{"compound": "orthorhombic Mn6AlGa2Si3", "space_group": "Immm", "method": "DFT (r2SCAN)", "remark": "doubtful", "atomic volume [Å^3/atom]": 12.5}
{"compound": "thortveitite (scandium disilicate)", "space_group": "C2/m", "method": "DFT (r2SCAN)", "atomic volume [Å^3/atom]": 11.6, "experiment": "volume 11.47 Å³/atom (diffraction)"}
{"compound": "orthorhombic SrPdRuGe2", "space_group": "F222", "method": "vdW-DF2", "atomic volume [Å^3/atom]": 21.7}
{"compound": "L12 Ni3Sn", "space_group": "Pm-3m", "method": "revTPSS", "atomic volume [Å^3/atom]": 12.3, "experiment": "volume 13.03 Å³/atom (diffraction)"}
{"compound": "tetragonal Pt4Pb", "space_group": "I4/m", "method": "HSE12s", "atomic volume [Å^3/atom]": 16.5}
{"compound": "tetragonal BaPdZn2Si", "space_group": "I4mm", "method": "hybrid DFT (HSE06)", "atomic volume [Å^3/atom]": 21.0}
{"compound": "orthorhombic InAlS3", "space_group": "Cmc21", "method": "BEEF-vdW", "atomic volume [Å^3/atom]": 24.0}
{"compound": "calcium carbide-II", "method": "DFT (PBEsol)", "atomic volume [Å^3/atom]": 15.6, "experiment": "CaC2 (P-1): volume 16.32 Å³/atom (diffraction)"}
{"compound": "trigonal InAl2AsP2", "space_group": "P3m1", "method": "DFT (PBEsol)", "atomic volume [Å^3/atom]": 22.8}
{"compound": "WCu5", "space_group": "R32", "method": "SevenNet-0 (machine-learned potential)", "atomic volume [Å^3/atom]": 12.8}
{"compound": "cubic NbPt3", "space_group": "Pm-3m", "method": "DFT (r2SCAN)", "atomic volume [Å^3/atom]": 15.7, "experiment": "NbPt3 (P21/m): volume 15.35 Å³/atom (diffraction)"}
{"compound": "orthorhombic RaMg2S3", "space_group": "Immm", "method": "hybrid DFT (HSE06)", "atomic volume [Å^3/atom]": 23.8}